Ti3Ir2CuGaAl2 (space group Amm2), (010) surface, 12.4 Å film by hybrid DFT (HSE06) -> theoretical band gap Eg 0.0 eV
orthorhombic Mg-Rh-In compound MgRhIn2 (001) surface (space group Cmcm, #63), 16.8 Å thick by MS-PBEl -> work function φ 3.8 eV
monoclinic Mn-Fe-Pt compound MnFe2Pt8 (100) surface (space group C2/m, #12), 13.3 Å thick by hybrid DFT (HSE06) -> net magnetization 1.3 μ_B/atom
monoclinic Sn4Hg2Se2STe3 (space group Pm, #6) by SCAN+rVV10 (remark: doubtful: it includes the strain energy of another functional's geometry) -> enthalpy of formation -0.2 eV/atom
orthorhombic Ni3V2O8 (nickel orthovanadate) (space group Cmce, #64) by PBEsol+SOC -> maximum atom-resolved spin moment 1.488 μ_B, largest orbital moment magnitude on any atom 0.144 μ_B [expt.: ordered moment = 2.28 μB (single crystal, for Ni, 0.1 K, single-crystal neutron diffraction)]
orthorhombic Rb2Mg3GeP4 (space group C222, #21), Si_P, site fraction 1/16 by DFT-PBEsol (remark: doubtful) -> theoretical largest gap near EF 0.446 eV
YBiO3 (space group R-3), (10-11) surface, 9.8 Å film by hybrid DFT (HSE06) -> theoretical band gap Eg 3.8 eV [expt.: YBiO3 (defective fluorite-type cubic, Fm-3m): smallest direct gap = 3.6 eV (film, spectroscopic ellipsometry and optical transmission)]
monoclinic VPt2Se4Te2 (space group C2/m, #12), S_Te, site fraction 1/6 by r2SCAN+D3(BJ) -> ΔE_sub -0.4 eV
trigonal TlMnAsI6 (11-20) surface (space group P312, #149), 11.0 Å thick by hybrid DFT (HSE06) -> electron affinity χ 3.9 eV
Sc2As (space group P4/nmm), (101) surface, 13.9 Å film by DFT (r2SCAN) -> work function φ 3.1 eV
tetragonal Sc-Ni-Zn compound Sc5Ni4Zn (110) surface (space group P4/mmm, #123), 8.9 Å thick by DFT (LDA) -> work function φ 3.7 eV
triclinic zirconium nitride Zr4N3 (space group P-1, #2), Mo_Zr (5-fold site), site fraction 1/16 by PET-OMAD-S (machine-learned potential) -> ΔE_sub 3.1 eV
KRbAg2O4 (space group Amm2) by DD-r2SCANH -> theoretical band gap Eg 3.5 eV
orthorhombic Cs-Rb-Mg-Sn compound CsRbMgSn (space group Amm2, #38), Sb_Sn (site 1 of 2), site fraction 1/8 by TM (remark: doubtful) -> total spin moment per cell 0.254 μ_B, maximum atom-resolved spin moment 0.006 μ_B
tetragonal strontium niobium oxide Sr2NbO4 (100) surface (space group I4/mmm, #139), 8.0 Å thick by DFT (r2SCAN) -> DOS within ~0.2 eV of EF 0.332 states/eV per atom
monoclinic Ag-Au-Cu-Sn compound Ag7AuCuSn2 (space group Cm, #8) by hybrid DFT (HSE06) -> enthalpy of formation 0.0 eV/atom
rhombohedral lanthanum platinum aluminum silicide La2PtAl6Si4 (10-11) surface (space group R-3m, #166), 3.6 Å thick by DFT (r2SCAN) -> γ_surf 1.2 J/m2
trigonal palladium platinum fluoride PdPt2F9 (space group P321, #150) by PET-MAD-S 1.6 (machine-learned potential) (remark: doubtful: the cell and its end members may not have kept one structure) -> mixing energy relative to PdF3 and PtF3 in the P321 structure -72.29 meV atom⁻¹
Ca3Lu4O9 (space group R3) by DD-RSH-CAM+SOC -> theoretical largest gap near EF 6.917 eV, theoretical E_gap (HOMO-LUMO) 6.917 eV
tetragonal silver nickel selenide AgNi5Se8 (space group I-4m2, #119), neutral Ag_Ni (6-fold site), 28-atom supercell, referenced to the pure elements by r2SCAN+rVV10 -> formation energy 1.6 eV
triclinic titanium tin platinum selenide TiSnPt2Se8 (space group P-1, #2), Cl_Se (site 4 of 4), site fraction 1/16 by rVV10 -> DOS within ~0.4 eV of EF 0.317 states/eV per atom
BaPdSbO6 (space group P312) by MACE-MPA-0 (machine-learned potential) -> G_VRH 30.47 GPa, VRH-averaged elastic modulus E 81.17 GPa, second-order elastic constant C11 154.2 GPa, second-order elastic constant C12 80.27 GPa, second-order elastic constant C13 48.10 GPa, second-order elastic constant C33 97.16 GPa
tetragonal barium rhodium silver nitride Ba2RhAgN (space group P4/mmm, #123) by LAK -> DOS within ~0.4 eV of EF 0.422 states/eV per atom
triclinic LiCN4H2O (space group P-1, #2), 2D form, number of layers: 1 by PBEsol+D3 (remark: doubtful) -> orientationally averaged effective hole mass (harmonic average) 8.579 m₀
triclinic Sn3Si5C2Ge6 (space group P1, #1) by rMS-RPBEl -> theoretical E_gap (HOMO-LUMO) 0.000 eV
Ga2Al3As3Sb2 (space group I-4m2), (100) surface, 6.2 Å film by hybrid DFT (HSE06) -> theoretical lowest direct bandgap 1.010 eV
L12 TaCo3 (space group Pm-3m), Mg substituting for Ta, 1 in 8 by DFT-PBEsol -> DOS within ~0.4 eV of EF 1.263 states/eV per atom
zinc-blende cadmium(II) selenide (space group F-43m, #216), Ru_Cd, site fraction 1/16 by DFT (r2SCAN) -> total spin moment per cell 2 μ_B, maximum atom-resolved spin moment 1.448 μ_B
Zr2Ge (space group P-62m), (10-10) surface, 19.2 Å film by DFT (LDA) -> work function φ 3.9 eV
CsLuTe2 (space group R-3m) by DFT (r2SCAN) -> enthalpy of formation -1.6 eV/atom
GeSH2 (space group Cm) by r2SCAN+rVV10 -> unit-cell edge length a 5.958 angstrom, length of lattice vector b 3.438 angstrom, c 7.780 angstrom
CdHg5Te6 (space group P1), Au substituting for Hg (site 3 of 5), 1 in 10 by DFT (r2SCAN) -> unit-cell edge length a 4.609 angstrom, length of lattice vector b 8.001 angstrom, c 12.28 angstrom, doped-site bond distance d_avg, averaged over the 4 nearest neighbours 2.727 angstrom, change in average atomic volume -1.627 %